With SOGGA, we obtain for Fr2ZnH4 (I4/mmm, No. 139) a volume of 17.8 Å³/atom.
Calculations on Ba2La4SO7 (R3m, No. 160) (+4.5% biaxial strain in (0001), no Poisson relaxation) with HSE06 yield a computed smallest direct gap of 4.434 eV, an energy relative to the unstrained cell of 46.45 meV/atom and a mean in-plane stress, positive in tension of 6.793 GPa.
With vdW-DF2, we obtain for Sc2Ni2Pb (Immm) a volume of 19.3 Å³/atom.
Calculations on Lu4N2TeSSe (Cm, No. 8) with vdW-DF-C09 yield a mean electron mass of 0.50 m_e.
Calculations on Li2Ca4PNSe2 (I4/mmm, No. 139) with r2SCAN (remark: doubtful: the cell and its end members may not have kept one structure) yield an energy of mixing from LiCa2NSe and LiCa2PSe in the P4/mmm structure of -16.64 meV/atom.
Calculations on Y2Ir3Cu (R-3m, No. 166) with PBEsol yield an energy of formation of -0.65 eV/atom.
Calculations on Ga3BAsSb2P (Pm, No. 6) with PET-OMAD-S (machine-learned potential) yield a bulk modulus of 67 GPa.
Calculations on ordered Cd0.5Hg0.25Zn0.25Te (Pm, No. 6) with BEEF-vdW yield a shear modulus (Hill average) of 13.09 GPa, a Young's modulus (Hill average) of 34.64 GPa, a highest zone-centre vibration of the computed cell of 143.7 cm⁻¹, an energy of mixing from Cd3ZnTe4 and Hg3ZnTe4 in the Amm2 structure of 1.218 meV/atom, a Poisson's ratio (Hill average) of 0.323 and a longitudinal speed of sound in a polycrystal of 2.932 km/s.
Calculations on In3AlN3Sb (R3m) with PBEsol yield a density of states within about 0.2 eV of the Fermi level of 0.151 states/eV per atom.
Calculations on BaAg2SiSe2Te2 (C2, No. 5) with PBEsol yield an energy of formation of -0.62 eV/atom.
With r2SCAN+rVV10, we obtain for AgBO2 (C2/c, No. 15) a computed smallest direct gap of 2.026 eV.
With HSE06, we obtain for YInF6 (Fm-3m, No. 225) a computed band gap of 8.25 eV.
Calculations on KSbTe2 (R-3m) with r2SCAN yield a density of 4.816 g/cm³, a mean distance to the nearest neighbour of 3.212 Å, a lattice constant a of 4.479 Å, a lattice constant c of 24.77 Å and a mean distance from the K site to its 6 nearest neighbours of 3.536 Å.
Calculations on Ba2SbBr (R-3m) with PET-OMAD-S (machine-learned potential) yield an energy of formation of -1.56 eV/atom.
With rSCAN, we obtain for ordered Mg0.5Cd0.5Te (Cm, No. 8) (remark: doubtful: it includes the strain energy of another functional's geometry) an energy of formation of -0.80 eV/atom.
With PBEsol, we obtain for Ta9Sn2Pb (C2/m, No. 12) an energy of formation of 0.08 eV/atom.
Calculations on ordered Ba1.5Sr0.5TeBr2 (Pm, No. 6) with rVV10 yield a volume of 40.4 Å³/atom.
With HSE06, we obtain for AcAg2BSeS3 (P1) (remark: doubtful) a computed band gap of 1.43 eV.
With SG4, we obtain for Ta2Pb (Cmcm, No. 63) an energy of formation of 0.31 eV/atom.
With evGW0@PBEsol, we obtain for chalcopyrite CuGaS2 (I-42d, No. 122) (+1.5% (001) biaxial strain) a computed smallest direct gap of 1.803 eV. Experimentally, unstrained CuGaS2 (chalcopyrite, I-42d) has a band gap of 2.4 eV.
Calculations on Ga2AlBP4 (Amm2) (-4.5% uniaxial strain along [010]) with HLE16 (remark: doubtful) yield a mean electronic relative permittivity of 8.374 and a long-wavelength refractive index (mean over directions) of 2.894.
With HSE06, we obtain for CuAuCdGeS3Te (P1, No. 1) (under 1 GPa) a lattice constant a of 5.758 Å, a lattice constant b of 5.751 Å, a lattice constant c of 6.804 Å, a density of 6.064 g/cm³, a mean distance to the nearest neighbour of 2.357 Å and a shortest distance from Cu to its first shell of neighbours of 2.299 Å.
Calculations on Pd2Ni (I4/mmm, No. 139) with SevenNet-l3i5 (machine-learned potential) (remark: doubtful: it relaxed to a cell whose proportions differ from the given one's by over 8%) yield a lowest optical phonon at the zone centre (negative if imaginary) of 126.9 cm⁻¹.
Calculations on HfPtAl (P6_3/mmc, No. 194) with HSE06 yield an energy of formation of -1.05 eV/atom.
With PET-OMAD-S (machine-learned potential), we obtain for Li2ZnGeS2Se2 (C2, No. 5) a shear modulus (Hill average) of 18.40 GPa, a Young's modulus (Hill average) of 48.33 GPa, a Poisson's ratio (Hill average) of 0.314, a longitudinal speed of sound in a polycrystal of 4.269 km/s, a transverse speed of sound in a polycrystal of 2.225 km/s and an elastic Debye temperature of 269.1 K.
Calculations on SrTiPt2Ga (I-4m2, No. 119) (-0.5% (001) biaxial strain) with HSE06 yield a computed band gap of 0.00 eV.
Calculations on ordered TlSi0.25Ge0.75P (Cm, No. 8) with rMS-RPBEl yield a density of states within about 0.4 eV of the Fermi level of 0.051 states/eV per atom.
Calculations on SrNiF6 (R-3, No. 148) (same cell size and shape as CaNiF6) with DD-RSH-CAM yield a computed band gap of 8.01 eV.
With rVV10, we obtain for Ca2AsPS6 (R3, No. 146) (+1% (0001) biaxial strain) a lowest optical phonon at the zone centre (negative if imaginary) of 42.66 cm⁻¹.
With r2SCAN, we obtain for GaS (Pnnm) (+2% uniaxial strain along [100]) (remark: without LO-TO splitting) a top optical phonon of 398 cm-1. In experiments on unstrained GaS (layered hexagonal, P63/mmc), the highest zone-centre phonon is 359 cm⁻¹ (Raman spectroscopy).
With HSE06, we obtain for Y2PdAg (P4/mmm, No. 123) a bulk modulus of 78 GPa.
With LDA, we obtain for NbAu5 (P2/m, No. 10) a density of states within about 0.4 eV of the Fermi level of 0.771 states/eV per atom.